Simulation summary

| compound | symmetry | case | method | remark | result | experiment |
|---|---|---|---|---|---|---|
| TiV2NbO8 | Pm, no. 6 | (010) plane strained biaxially by +2% | r2SCAN | - | magnetic moment per atom 0.25 Bohr magnetons per atom | - |
| 2H-CuInO2 | P63/mmc | +3.6% biaxial strain in the (0001) plane | PET-OMAD-S+D3(BJ) (machine-learned potential) | without LO-TO splitting | ω_max(Γ) 714 cm^-1 | unstrained CuInO2 (3-layer polytype, R-3m): highest zone-centre phonon = 678 cm⁻¹ (powder, Raman) |